## K2PdHg2Cl8 in C2/m
WC results
remark: doubtful: it relaxed to a cell whose proportions differ from the given one's by over 8%
calculated bandgap energy: 1.5 eV

## Sc4SbTe4 in No. 12, +2% [001] uniaxial strain, lateral dimensions fixed
DFT-PBEsol results
D(E) averaged from about 0.2 eV below to about 0.2 eV above E_F: 0.313 states/eV per atom
strain energy: 2.557 meV/atom
applied uniaxial stress (σ > 0 for tension): 1.491 GPa

## KGaBr6 in No. 1
DFT (r2SCAN) results
lattice parameter a: 6.338 angstrom
unit-cell parameter b: 6.633 angstrom
lattice parameter c: 7.366 angstrom
density: 3.248 g/cm³
average nearest-neighbor distance: 2.498 angstrom
minimum distance from K to its nearest neighbors: 3.435 angstrom

## AuNiO2 in No. 15
AM05 results
net magnetic moment μ: 0.2 μB per atom

## magnesium molybdate in No. 15
rVV10 results
calculated bandgap energy: 2.7 eV
measured: MgMoO4 (C2/m): optical gap = 4.97 eV (the energy at which the edge's Urbach tails converge, from 100 to 500 K, by optical absorption, on a single crystal)

## Hf2MnPt9 in No. 139
PET-OMat-S (machine-learned potential) results
remark: not the ground state
minimum optical phonon frequency ω_min at the Γ point (imaginary modes negative): 21.21 cm^-1

## A15 Ta3Au, +2.4% [110] uniaxial strain, lateral dimensions fixed
EAM (force field) results
strain energy: 8.195 meV/atom
applied uniaxial stress (σ > 0 for tension): 5.763 GPa

## Ge3Si3N8 in No. 146, uniaxial strain ε = -3% along [0001]
PET-MAD-S 1.6 (machine-learned potential) results
strain energy: 14.27 meV/atom
applied uniaxial stress (σ > 0 for tension): -14.66 GPa

## MgFeIrSn in F-43m
DFT (LDA) results
volume per atom: 14 Å3/atom

## trigonal barium disilicide in No. 164, uniaxial strain ε = -1.6% along [11-20]
DFT-PBEsol results
D(E) averaged from about 0.2 eV below to about 0.2 eV above E_F: 0.355 states/eV per atom
mean Fermi velocity ⟨v_F⟩: 6.015 10⁵ m/s
strain energy: 1.911 meV/atom
applied uniaxial stress (σ > 0 for tension): -1.520 GPa

## FePd8 in No. 139, FM ordering
DFT (r2SCAN) results
net magnetic moment μ: 0.7 μB per atom

## Al2B2N3As in No. 156
rev-vdW-DF2 results
D(E) averaged from about 0.2 eV below to about 0.2 eV above E_F: 0.137 states/eV per atom

## C18H12Br4 in P-1, +2.4% biaxial strain in the (001) plane
rVV10 results
volume per atom: 13 Å3/atom

## ScGaCl6 in No. 5
HSE06+D3 results
volume per atom: 26 Å3/atom

## Ta2V in No. 139
HSE12 results
single-crystal elastic constant C13: 168.7 GPa
single-crystal elastic constant C33: 272.7 GPa
single-crystal elastic constant C44: 35.87 GPa
Poisson's ratio (Voigt–Reuss–Hill average): 0.432
polycrystalline longitudinal sound velocity: 4.174 km s⁻¹
transverse elastic wave velocity in the polycrystal: 1.446 km s⁻¹

## Cd3HgSe4 in No. 160
Stillinger-Weber (force field) results
single-crystal elastic constant C44: 25.16 GPa
Poisson's ratio (Voigt–Reuss–Hill average): 0.278
polycrystalline longitudinal sound velocity: 3.757 km s⁻¹
transverse elastic wave velocity in the polycrystal: 2.084 km s⁻¹
Θ_D (elastic): 228.2 K

## Cd2Pb2Sb3P in No. 5
PET-MAD-S 1.6 (machine-learned potential) results
B_0: 41 GPa

## TiGeSe4O12 in P-1
LAK results
remark: doubtful
hole effective mass m_h* harmonically averaged over directions: 2.935 m_e

## ZnIn2SnO6 in No. 146
DFT-PBEsol results
hole effective mass m_h* harmonically averaged over directions: 1.982 m_e
median optical transition energy E_med: 7.466 eV

## Hf5RhRu4 in No. 123, -1% biaxial strain parallel to (001)
DFT (r2SCAN) results
lattice parameter a: 3.205 angstrom
lattice parameter c: 16.16 angstrom
density: 14.00 g/cm³
average nearest-neighbor distance: 2.775 angstrom
minimum distance from Rh to its nearest neighbors: 2.791 angstrom
longest Rh bond length in the first coordination shell: 2.791 angstrom

## Ba4SnBr10 in No. 87
GAM results
electron effective mass: 1.54 m_e

## ZrPtSb in Pnma
DFT (r2SCAN) results
remark: doubtful: it relaxed to a cell whose proportions differ from the given one's by over 8%
heat of formation: -0.8 eV per atom

## YHf2Al4 in No. 139
hybrid DFT (HSE06) results
D(E) averaged from about 0.2 eV below to about 0.2 eV above E_F: 0.530 states/eV per atom

## UPdGe in P-62m
optB86b-vdW results
remark: doubtful: it includes the strain energy of another functional's geometry
heat of formation: -0.3 eV per atom